Calculated properties

With HSE03+SOC, we obtain for BaRhAg<sub>2</sub> in R-3m, #166 a calculated VBM–CBM gap of 0.0 eV.

With PBEsol, we obtain for InHCl in I4/mmm a calculated VBM–CBM gap of 2.6 eV.

With r2SCAN, we obtain for Ta<sub>4</sub>Cr<sub>3</sub> in P6/mmm, #191 (+2.4% axial strain in the [0001] direction) a calculated VBM–CBM gap of 0.0 eV.

With r2SCAN+rVV10, we obtain for KCoO2 in P4/nmm (+1% biaxial strain in the (001) plane) (remark: not the ground state) a calculated VBM–CBM gap of 1.0 eV.

Calculations on n = 3 Ruddlesden–Popper Sr<sub>4</sub>Ti<sub>3</sub>O<sub>10</sub> (+1% (001) biaxial strain) with LC-ωPBE+SOC yield a calculated VBM–CBM gap of 8.6 eV. In the lab, Sr4Ti3O10 (I4/mmm) shows a band gap of 3.39 eV (film, 49.3 nm, in the basal plane, ellipsometry and reflectivity).

Calculations on Zn<sub>3</sub>Se<sub>2</sub>Te in Imm2, #44 (ε<sub>biax</sub> = +3% in the (001) plane, all other strains zero) with LC-ωPBE yield a calculated VBM–CBM gap of 6.3 eV.

With LDA, we obtain for Tl2Li3I5 in C2/m (remark: doubtful: this method may have relaxed the cell to another structure than the given one) a calculated VBM–CBM gap of 2.4 eV.

Calculations on Zn<sub>2</sub>HfO<sub>4</sub> in C2/m, #12 with mBEEF yield a calculated VBM–CBM gap of 3.6 eV.